First-principles data

Formula & Symmetry & System & Functional & Remark & Result & experiment \\
\hline
triclinic C$_{16}$H$_{8}$N$_{2}$ & P$\bar{1}$, #2 & P = 4 GPa & DD-PBE0 & - & theoretical E$_{g}$ (direct) 2.522 eV & - \\
tetragonal Sr$_{2}$VS$_{4}$ & I4/mmm, #139 & - & r²SCAN & - & volume per atom 23 Å³/atom & - \\
As2O3 & P63mc & - & M08-HX & - & theoretical band-gap energy 5.2 eV & As2O3 (monoclinic, P21/c): band gap = 4.0 eV \\
Br6 Rb2 U1 & Fm-3m & - & v2-sregTM & - & net magnetic moment μ 0.2 μ_B/atom & - \\
monoclinic LuTaSe$_{4}$ & P2/c, #13 & shear strain of +3.6% between the [001] and [010] directions & GGA-PBEsol & - & CBM effective mass 1.30 mₑ & - \\
monoclinic Cu$_{2}$HgPbSe$_{2}$Te$_{2}$ & C2, #5 & - & HSE & - & electronic density of states near the Fermi level (within about 0.2 eV) 0.078 states/eV per atom & - \\
trigonal Ag$_{2}$Cr$_{2}$TiSe$_{6}$ & P$\bar{3}$1m, #162 & - & HSE & - & largest local spin magnetic moment μ$_{spin}$ 3.106 μB & - \\
rhombohedral vanadium diboride & R$\bar{3}$m, #166 & constrained to the CrB$_{2}$ lattice & optB88-vdW & - & electronic density of states near the Fermi level (within about 0.2 eV) 0.172 states/eV per atom & - \\
RTP (RbTiPO$_{5}$) & - & P = 5 GPa & r²SCAN & doubtful & CBM effective mass 2.17 mₑ & - \\
rhombohedral MgCdSeTe & R3m, #160 & - & GLLB-SC & - & directionally averaged hole effective mass (harmonic mean) 0.323 mₑ & - \\
α-NiMoO4 & C2/m & - & HSE & doubtful & CBM effective mass 1.57 mₑ & - \\
orthorhombic Zr$_{3}$Ti$_{3}$C$_{2}$N$_{4}$ & Pmm2, #25 & uniaxially strained by -1.2% along [010] & GGA-PBEsol & - & volume per atom 11 Å³/atom & - \\
TiNi5 & C2/m & - & GAM & - & ΔE$_{f}$ -0.2 eV atom⁻¹ & - \\
triclinic C$_{12}$H$_{4}$N$_{2}$Te$_{2}$ & P$\bar{1}$, #2 & - & HISS & - & theoretical E$_{g}$ (direct) 1.256 eV & - \\
monoclinic Na$_{5}$AgAs$_{2}$S$_{8}$ & Pm, #6 & uniaxially strained by -1.5% along [010] & GGA-PBEsol & - & volume per atom 25 Å³/atom & - \\
orthorhombic K$_{2}$TeI$_{2}$Br$_{2}$ & Amm2, #38 & - & r²SCAN & - & CBM effective mass 0.49 mₑ & - \\
cubic Sc$_{2}$Ni$_{2}$S$_{7}$ & Fd$\bar{3}$m, #227 & - & r²SCAN & - & ΔE$_{f}$ -1.0 eV atom⁻¹ & - \\
trigonal ytterbium(II) chloride & P$\bar{3}$m1, #164 & - & HSE06+D3 & doubtful: two programs disagree under rVV10; 4f levels left out & theoretical band-gap energy 6.9 eV & - \\
1T-palladium diselenide & - & - & PET-OMAD-S (machine-learned potential) & doubtful: it relaxed to a cell whose proportions differ from the given one's by over 8% & volume per atom 19 Å³/atom & PdSe2 (Pbca): volume = 21.20 Å³/atom (diffraction) \\
La2Se2HF & P-6m2 & - & HSE & - & volume per atom 20 Å³/atom & - \\
GdAuOSe & P4/nmm & - & GGA-PBEsol & - & volume per atom 18 Å³/atom & - \\
orthorhombic Fe$_{2}$PtNi$_{9}$ & Cmmm, #65 & - & EAM (force field) & - & volume per atom 11 Å³/atom & - \\
monoclinic RuPd$_{2}$NiSi$_{4}$ & Pm, #6 & uniaxially strained by -1% along [010] & PET-MAD-S 1.6 (machine-learned potential) & - & volume per atom 14 Å³/atom & - \\
orthorhombic Zr$_{2}$ScRh$_{3}$ & Immm, #71 & - & PET-OMat-S (machine-learned potential) & - & ΔE$_{f}$ -0.8 eV atom⁻¹ & - \\